FePd [I41/amd] by r2SCAN => average DOS within approximately ±0.2 eV of the Fermi level 0.903 states/eV per atom, average Fermi velocity 3.138 10⁵ m/s, spin polarisation in the vicinity of the Fermi level -72.53 %, maximum spin magnetic moment on a single atom 3.280 μ_B [experimental value: FePd (P4/mmm): ordered moment 3.01 μB (powder, for Fe, neutron diffraction at room temperature)]
Ti3Pd5 [P4/mmm], +1.6% (110) biaxial strain by HSE06 (remark: doubtful: the k-mesh, or the interpolation on it, may be too coarse) => average DOS within approximately ±0.2 eV of the Fermi level 0.420 states/eV per atom
Co4PtNi [P6/mmm], at 3 GPa by HSE06 => average DOS within approximately ±0.2 eV of the Fermi level 0.361 states/eV per atom, spin polarisation in the vicinity of the Fermi level -41.51 %, maximum spin magnetic moment on a single atom 2.221 μ_B
RuGe2 [C2/m], pressure: 10 GPa by MGGAC (remark: doubtful: the average over energy may be far from the value at the Fermi level itself, and can even change the other way) => average DOS within approximately ±0.2 eV of the Fermi level 0.147 states/eV per atom
ReB2-type RuB2 [P63/mmc], +2% axial strain in the [0001] direction by rev-vdW-DF2 => average DOS within approximately ±0.2 eV of the Fermi level 0.382 states/eV per atom, longitudinal stress in uniaxial tension (+) or compression (−) 13.77 GPa
WRu3Si4 [R3], using the WRu3Ge4 cell parameters by mBEEF => average DOS within approximately ±0.2 eV of the Fermi level 0.604 states/eV per atom
Mo2RhAl [Pmmm] by PBEsol => average DOS within approximately ±0.2 eV of the Fermi level 0.596 states/eV per atom, average Fermi velocity 4.094 10⁵ m/s, modulus of rigidity (Hill average) 64.35 GPa, VRH Young's modulus 177.1 GPa, Poisson's ratio νH in the Hill approximation 0.376, isotropic aggregate VP 5.941 km/s
MgRuAs [P-62m] by HSE06 => average DOS within approximately ±0.2 eV of the Fermi level 0.242 states/eV per atom
La2P [I41/amd] by PBEsol => average DOS within approximately ±0.2 eV of the Fermi level 1.237 states/eV per atom, modulus of rigidity (Hill average) 23.75 GPa, VRH Young's modulus 60.27 GPa, C11 141.4 GPa, C12 11.31 GPa, C13 13.27 GPa
Sc2ZnAl3 [R-3m] by WC+SOC => average DOS within approximately ±0.2 eV of the Fermi level 0.744 states/eV per atom
delta′-NbN [P63/mmc], -0.75% uniaxial strain along [1-100] by MN15-L => average DOS within approximately ±0.2 eV of the Fermi level 0.183 states/eV per atom, average Fermi velocity 4.678 10⁵ m/s
Cu2HgPbS2Te2 [Fmm2] by LAK => average DOS within approximately ±0.2 eV of the Fermi level 0.350 states/eV per atom
Zr2W [C2/m], using the Ti2W cell parameters by PBEsol => average DOS within approximately ±0.2 eV of the Fermi level 1.114 states/eV per atom
Y2RuCo3 [R-3m], using the Sc2RuCo3 cell parameters by HSE06 => average DOS within approximately ±0.2 eV of the Fermi level 0.305 states/eV per atom, spin polarisation in the vicinity of the Fermi level -18.47 %, maximum spin magnetic moment on a single atom 1.945 μ_B
Pd2AuCu [P4/mmm] by r²SCAN+SOC => average DOS within approximately ±0.2 eV of the Fermi level 0.683 states/eV per atom
Si5C3 [R3m], +2% axial strain in the [0001] direction by PBEsol => average DOS within approximately ±0.2 eV of the Fermi level 0.235 states/eV per atom, longitudinal stress in uniaxial tension (+) or compression (−) 4.669 GPa